DFT-PBE run on layered perovskite distrontium ruthenate [I4/mmm] finished: mean atomic volume = 13.9 A^3/atom [experiment: volume = 13.55 Å³/atom (100 K, diffraction)]
MACE-MPA-0 (machine-learned potential) run on ordered In0.5Ga0.5BN2 [Pm] finished: mean atomic volume = 10.9 A^3/atom
vdW-DF-C09 run on Sr2RuO2S2 [Imm2] finished: mean atomic volume = 18.0 A^3/atom
MACE-MPA-0 (machine-learned potential) run on dinickel germanide (Ni2Ge) [P63/mmc] finished: mean atomic volume = 11.9 A^3/atom
SevenNet-0 (machine-learned potential) run on ordered Ta0.5Nb0.5P [Imm2], -1.2% (010) biaxial strain finished: mean atomic volume = 15.9 A^3/atom
DFT (r2SCAN) run on Bi [C2/m] finished: mean atomic volume = 33.7 A^3/atom [experiment: Bi (R-3m): volume = 34.99 Å³/atom (4 K, diffraction)]
PET-OMat-S (machine-learned potential) run on ZrMnNi2 [Amm2] finished: mean atomic volume = 14.7 A^3/atom
PET-OMat-S (machine-learned potential) run on OsFe3B4 [Pm] finished: mean atomic volume = 8.6 A^3/atom